First-principles data

Formula & Space group & Case & Functional & Cell volume per atom [A^3/atom] & experiment \\
\hline
ordered Zn$_{0.25}$Hg$_{0.75}$S & I$\bar{4}$2m & - & r2SCAN0+SOC & 24 & - \\
KHBr2 & R-3m & -2.4% uniaxial strain along [1-100] & DFT-r2SCAN & 36 & - \\
stannite Cu2HgSnSe4 & I-42m & +1.5% uniaxial strain along [110] & DFT (LDA) & 24 & unstrained Cu2HgSnSe4 (I-42m): volume 24.25 Å³/atom (diffraction) \\
Pd4S & P-421c & - & HSE03 & 15 & - \\
tantalum diselenide & R$\bar{3}$m & - & DFT (LDA) & 21 & TaSe2 (P63/mmc): volume 21.67 Å³/atom (diffraction) \\
ordered Sn$_{0.2}$Si$_{0.8}$ & Imm2 & - & DFT-r2SCAN & 23 & - \\
TiBiSe$_{2}$ & P$\bar{6}$m2 & - & DFT-r2SCAN & 25 & - \\
MnAlSi & I4mm & - & HISS & 12 & - \\
TiPd$_{5}$P & P4/mmm & - & DFT-r2SCAN & 15 & - \\
In2Ga2S3Te & Cm & - & SevenNet-0+D3(BJ) (machine-learned potential) & 26 & - \\
KTlTe$_{2}$ & I4/mcm & - & DFT-HSE06 & 36 & - \\
Ta4Nb3 & P6/mmm & - & AM05 & 18 & - \\